compound & space group & system & theory & remark & result & measured \\
\hline
Co2Sc3Hf & Fmm2, no. 42 & - & r2SCAN meta-GGA & - & volumetric mass density 6.527 g cm⁻³; mean nearest-neighbor separation 2.650 angstrom; average distance from Sc to its 4 nearest neighbors 2.718 angstrom; average distance from Hf to its 4 nearest neighbors 2.616 angstrom & - \\
In3Al3Sb2As4 & P3m1 & at 4 GPa & HSE06 hybrid DFT & - & volume per atom 26.2 Å³ per atom & - \\
Al3Ga2P3As2 & Imm2, no. 44 & - & mBJ & doubtful & electron effective mass m* 0.41 m₀ & - \\
Ir2NiMn3Hf6 & Immm, no. 71 & - & r2SCAN+rVV10 & - & net spin moment 0.12 μB/atom & - \\
tungsten semicarbide (W2C) & P-31m, no. 162 & - & DFT (PBEsol) & - & electrical resistivity at 300 K 38.8 μΩ·cm & W2C (phase not stated): resistivity = 80 μΩ cm (approximate) \\
ordered InP0.5As0.5 & R3m, no. 160 & (0001) in-plane biaxial strain of +2% & HSE06 hybrid DFT & - & calculated direct gap E_g,dir 0.566 eV & - \\
Ir3Ni3Ge2Si & P-62m & - & DFT (PBEsol) & - & ΔH_f -0.33 eV per atom & - \\
ZnSnP2 & R3m & - & r2SCAN meta-GGA & doubtful: the gap is so narrow that the bands may be crossed or inverted & calculated band gap E_g 0.11 eV & ZnSnP2 (I-42d): band gap = 1.66 eV \\
cadmium thioindate (CdIn2S4) & I-42m, no. 121 & applied [001]–[100] shear of +1.5% & r2SCAN meta-GGA & - & strain energy E_s 0.386 meV/atom; tangential stress 0.319 GPa & - \\
CoMn & P4/mmm & - & HSE06 hybrid DFT & - & net spin moment 0.97 μB/atom & - \\
Cu3Co6NbTa2 & Immm, no. 71 & - & PET-OMat-S (machine-learned potential) & - & ΔH_f -0.09 eV per atom & - \\
ordered Mo0.5W0.5V2 & F-43m, no. 216 & - & HSE06 hybrid DFT & - & lowest q = 0 optical phonon frequency ν_opt (minus sign if imaginary) 170.6 1/cm & - \\
GaAl2In3Sb6 & P31m, no. 157 & (0001) in-plane biaxial strain of +1.5% & r2SCAN meta-GGA & - & lattice parameter a 7.873 angstrom; lattice constant c 7.351 angstrom; volumetric mass density 5.044 g cm⁻³; mean nearest-neighbor separation 2.727 angstrom; minimum first-shell distance around Al 2.681 angstrom; distance from aluminum to the furthest atom in its first coordination sphere 2.752 angstrom & - \\
D019 WCo3 & P63/mmc & -3% uniaxial strain along [0001] & BEEF-vdW & - & volume per atom 11.5 Å³ per atom & unstrained WCo3 (P63/mmc): volume = 11.69 Å³/atom (diffraction) \\
Cs2P2SO5 & Imm2, no. 44 & (001) in-plane biaxial strain of +2% & HISS & - & calculated direct gap E_g,dir 6.256 eV & - \\
L12 PtFe3 & - & (111) plane strained biaxially by +3%, remaining dimensions unchanged & DFT-LDA & - & net spin moment 1.17 μB/atom & unstrained PtFe3 (Cu3Au (L1_2) type, ordered, Pm-3m): saturation moment per atom = 2.2 μB (extrapolated to 0 K, magnetization) \\